DFT results

Compound; Symmetry; System; Functional; Remark; Result; lab value
HfVO4; Cmmm, orthorhombic; -; PET-OMat-S (machine-learned potential); -; atomic volume 11.5 Å3/atom; -
Ta3IrSi4; Pm, monoclinic; -; DFT-r2SCAN; -; electronic density of states near the Fermi level (within about 0.2 eV) 0.341 states/eV per atom; -
AgAl3; Cmmm, orthorhombic; -; DFT-PBE; -; "electronic density of states near the Fermi level (within about 0.2 eV) 0.358 states/eV per atom; Drude plasma energy ħω_p averaged over directions 9.638 eV; mean ρ_0 × λ over crystal directions 7.056 10⁻¹⁶ Ω m²"; -
ordered Cd0.5Zn0.5Se; P3m1, trigonal; -; PET-OMAD-S+D3(BJ) (machine-learned potential); -; ΔE_f -0.52 eV/atom; -
CrP2; P6/mmm, hexagonal; -; DFT-PBEsol; not the ground state; min. optical phonon freq. at Γ (imag. as negative) -189.3 cm^-1; -
MgSiO3 ilmenite; -; +3% isotropic strain within the (0001) plane; MACE-MPA-0 (machine-learned potential); -; atomic volume 9.5 Å3/atom; unstrained MgSiO3 (R-3): volume 8.75 Å³/atom (diffraction)
Cu2GaAlTe4; I-4, tetragonal; -; DFT-PBE; -; calculated E_g (direct) 0.524 eV; Cu2GaAlTe4 (alloy, I-42d): band gap 1.45 eV (nanostructure)
WPtSe4; P2/m, monoclinic; -; DFT-r2SCAN; doubtful: it includes the strain energy of another functional's geometry; ΔE_f -0.26 eV/atom; -
beta-NaFeO2-type ZnGeN2; -; +4.5% biaxial (001) strain at constant perpendicular cell length; DFT-PBEsol; -; calculated band gap 1.26 eV; unstrained ZnGeN2 (beta-NaFeO2-type orthorhombic, Pna21): band gap 3.4 eV (powder, UV-vis diffuse reflectance)
NbVN2; Pmm2, orthorhombic; -; DFT-PBE; -; bulk modulus B_0 312 GPa; -
Co2Ag2In3Al3; Pm; -4.5% biaxial strain in the (001) plane; DFT-PBEsol; doubtful; strain energy 31.96 meV atom⁻¹; -
Ti2TaNbRu4; P4/mmm, tetragonal; -; DFT-PBEsol; -; electronic density of states near the Fermi level (within about 0.2 eV) 0.723 states/eV per atom; -